Calculated properties

Calculations on alpha-cristobalite silica (P41212, No. 92) ((001) in-plane biaxial strain of +1%) with DD-RSH-CAM yield a calculated smallest direct gap of 10.81 eV. Measurements on unstrained SiO2 (P42/mnm) find an optical gap of 8.75 eV (single crystal, 290 K, optical absorption threshold).